First-principles data

According to r²SCAN, the (0 1 0) surface plane of intermetallic Tm2CdPb3 in Cmmm has a surface energy γ of 0.66 J m⁻².

According to r2SCANh, MgInGaO4 in R3m has a clamped-ion dielectric permittivity ε(∞) of 3.51, a min ω_opt(Γ) of 106 cm⁻¹ and a maximum zone-center phonon frequency with LO-TO splitting of 698 cm⁻¹.

According to HSE06, Cl3 Nd5 O10 Te2 in C2/m (remark: 4f levels left out) has a computed bandgap energy of 4.68 eV.

According to r²SCAN, the (311) surface of Cd6RhO8 in Fm-3m has a surface energy γ of 1.09 J m⁻².

According to r2SCAN0, the thallium fluoride Tl3F5 in Pnma has a ΔHf of -2.02 eV per atom.

At the HSE06, with r2SCAN's spin-orbit correction level, Li2 Se4 Si1 Zn1 in I-4 shows a computed bandgap of the photodiode absorber of 3.69 eV.

At the r2SCAN+rVV10 level, ordered Hg0.25Zn0.75Se in Pmn21 shows a shear modulus of 24 GPa and an elastic modulus (E) of 64 GPa.

According to r²SCAN, the (1 0 0) surface plane of intermetallic BaAg8Al4 in I4/mmm has a surface energy γ of 0.85 J m⁻².

At the r2SCAN+rVV10 level, the strontium yttrium telluride Sr2Y3Te6 in C2/m shows a minimum plasma energy over polarizations of 2.22 eV, an Ep,mid/Ep,max of the three principal plasma energies of 0.99, a flat-surface absorptance averaged over the solar spectrum of 74 %, a daylight transmittance at a film thickness of 10 nm of 79 %, a plasmonic figure of merit −ε′/ε″ at 633 nm of 0.00 and a power reflection coefficient at 633 nm of 20 %.

According to r²SCAN, Cu2ZnSiTeSe3 in Cm has an average volume per atom of 22.4 Å³/atom.

At the r2SCAN+U level, magnesium chromate in Cmcm shows a shear modulus of 48 GPa and an elastic modulus (E) of 118 GPa.

At the PBEsol level, chalcopyrite copper gallium telluride (temperature: 300) shows a c-axis lattice thermal conductivity at room temperature (BTE, PBEsol) of 12.84 W/(m K). In experiments on it, the thermal conductivity is 7.4 W/(m K) (300 K).